Computed values

We ran r2SCAN+U on trigonal NaNiIO6 in No. 149 and found that its computed minimum vertical gap between the valence and conduction bands is 2.07 eV.

When orthorhombic cesium copper neptunium telluride CsCuNpTe3 in No. 63 is calculated with hybrid DFT (HSE06), the computed minimum vertical gap between the valence and conduction bands is 1.48 eV.

Experiment gives BaZrO3 (Pm-3m) a smallest direct gap of 4.86 eV (cubic perovskite, UV-visible transmittance). We ran hybrid DFT (HSE06) on cubic BaZrO3 in Pm-3m and found that its computed minimum vertical gap between the valence and conduction bands is 4.98 eV.

We ran hybrid DFT (HSE06) on monoclinic Li2SrGeO4 in No. 7 and found that its computed minimum vertical gap between the valence and conduction bands is 5.36 eV, its ρ_calc is 3.57 g/cm3 and its decomposition energy ΔEd (compound minus competing phases) is 63 meV atom⁻¹.

When orthorhombic lithium magnesium fluoride LiMgF3 in No. 62 is calculated with DFT-PBEsol, the computed minimum vertical gap between the valence and conduction bands is 7.27 eV.

When tetragonal cesium chromium tin chloride Cs2CrSnCl6 in No. 139 is calculated with hybrid DFT (HSE06), the computed minimum vertical gap between the valence and conduction bands is 2.07 eV and the ρ_calc is 3.49 g/cm3.

We ran r2SCANh on trigonal ZnHfTeO6 in No. 163 and found that its computed minimum vertical gap between the valence and conduction bands is 4.68 eV, its bandgap calculated with spin–orbit coupling (SOC) is 4.63 eV, its ρ_calc is 7.63 g/cm3 and its decomposition energy ΔEd (compound minus competing phases) is 1 meV atom⁻¹.

We ran hybrid DFT (HSE06) on rhombohedral mercury platinum selenide HgPtSe3 in No. 148 and found that its computed minimum vertical gap between the valence and conduction bands is 1.49 eV.

When alpha-WCl6 is calculated with hybrid DFT (HSE06), the computed minimum vertical gap between the valence and conduction bands is 2.59 eV.

We ran hybrid DFT (HSE06) on NaSrBiO3 in P31 and found that its computed minimum vertical gap between the valence and conduction bands is 3.93 eV.

We ran hybrid DFT (HSE06) on tetragonal Ba4In2O5Cl4 in No. 123 and found that its computed minimum vertical gap between the valence and conduction bands is 3.67 eV.

When monoclinic BaAuBO3 in No. 15 is calculated with DFT (r2SCAN), the computed minimum vertical gap between the valence and conduction bands is 2.30 eV.